Ag2HfMg (Fm-3m) | LAK | calculated band gap 0.00 eV
GaAl3As4 (P-3m1) | r2SCAN | density of states within about 0.2 eV of the Fermi energy 0.254 states/eV per atom
orthorhombic beryllium silicon nitride, +1.6% biaxial strain in the (001) plane | r2SCAN | lattice constant a 5.050 Å | length of lattice vector b 5.833 Å | cell length c 4.651 Å | mass per unit volume 3.156 g/cc | mean nearest-neighbour (NN) spacing 1.755 Å | minimum first-shell coordination distance d_min of Be 1.769 Å; vs lab value: BeSiN2 (Pna21): a = 4.977, b = 5.747, c = 4.674 Å (diffraction, on the paper's own axes); unstrained BeSiN2 (Pna21): density 3.24 g/cm³ (298 K, X-ray)
LuCuGe (P63mc) | HSE06 | softest optical mode frequency at q = 0 (negative if unstable) 97.59 1/cm